First-principles data

Task: estimate the r²SCAN+rVV10 result for As1 B3 N2 (R32, no. 155).
Answer: V/N 13.2 A^3/atom

Task: estimate the DFT (r2SCAN) result for C2 Hf1 Si1 Ta2 (I4mm, no. 107).
Answer: V/N 14.5 A^3/atom

Task: estimate the rVV10 result for Cd1 Hg1 S8 Sb4 (C2/m, no. 12).
Answer: V/N 25.4 A^3/atom

Q: What does DFT (r2SCAN) give for Br3 Cl1 Cs1 In1 Rb2 (Pm, no. 6) ((001)-plane biaxial strain: +0.8%)?
A: The V/N is 41.2 A^3/atom.

Task: estimate the DFT (r2SCAN) result for B3 P2 Sb1 (P3m1, no. 156) ((0001)-plane biaxial strain: -0.5%).
Answer: V/N 13.6 A^3/atom

When TaAl3 (I4/mmm) is measured, the volume is 15.75 Å³/atom (293 K, diffraction).
Q: What does SCAN give for L12 tantalum trialuminide?
A: The V/N is 15.6 A^3/atom.

Q: What does DFT (PBEsol) give for Cd2 Mg2 S1 Te3 (Cm, no. 8)?
A: The V/N is 30.9 A^3/atom.

Task: estimate the r²SCAN+D3(BJ) result for Al2 Ga1 In2 Sb5 (I-4m2, no. 119).
Answer: V/N 31.0 A^3/atom

Task: estimate the DFT (r2SCAN) result for Ag3 Ge1 (Pm-3m, no. 221).
Answer: V/N 17.3 A^3/atom

Q: What does AM05 give for Ca1 Ga2 Ni1 Pt1 (I-4m2, no. 119)?
A: The V/N is 17.2 A^3/atom.

Q: What does r²SCAN+SOC give for Ag2 Hg1 Sb1 Te4 (I-42m, no. 121)?
A: The V/N is 34.7 A^3/atom.

Task: estimate the MACE-MPA-0 (machine-learned potential) result for Ba1 Mg1 Pd1 Zn1 (Cm, no. 8).
Answer: V/N 27.4 A^3/atom

Experiment gives unstrained ZnS (P63mc) a volume of 19.81 Å³/atom (diffraction).
Q: What does DFT (r2SCAN) give for zinc sulfide (R3m, no. 160) ((0001)-plane biaxial strain: +3%)?
A: The V/N is 20.4 A^3/atom.

Task: estimate the DFT (r2SCAN) result for Al3SbS4Se2 (Cm).
Answer: V/N 26.3 A^3/atom

Q: What does PET-OMat-S+D3(BJ) (machine-learned potential) give for ScSb3Se4Te2 (Pm)?
A: The V/N is 27.7 A^3/atom.

Task: estimate the PET-MAD-S 1.6 (machine-learned potential) result for La4 S1 Se5 (Pm, no. 6).
Answer: V/N 30.0 A^3/atom

Task: estimate the r²SCANh result for In1 S2 Sc1 (P63/mmc, no. 194).
Answer: V/N 22.5 A^3/atom

Q: What does DFT (PBEsol) give for Ir5 Mn2 Ru1 V4 (I4/mmm, no. 139)?
A: The V/N is 13.5 A^3/atom.

Task: estimate the DFT (r2SCAN) result for Al2 Ga2 N3 Sb1 (Cmm2, no. 35).
Answer: V/N 14.5 A^3/atom

Task: estimate the DFT (r2SCAN) result for C5 Nb1 Si2 Ta2 (P3m1, no. 156).
Answer: V/N 12.6 A^3/atom

Task: estimate the r²SCAN+SOC result for Nb3 Ru1 (P4/mmm, no. 123).
Answer: V/N 16.9 A^3/atom

Q: What does hybrid DFT (HSE06) give for Ac1 O6 Sc1 Te1 (P312, no. 149) (-1% uniaxial strain parallel to [0001])?
A: The V/N is 14.6 A^3/atom.

In the lab, unstrained Ge (P43212) shows a volume of 20.45 Å³/atom (diffraction).
Q: What does SevenNet-0 (machine-learned potential) give for germanium-III ((001)-plane biaxial strain: -1.5%)?
A: The V/N is 21.3 A^3/atom.

Q: What does DFT-LDA give for I4 In2 Se1 (I4/mmm, no. 139)?
A: The V/N is 35.7 A^3/atom.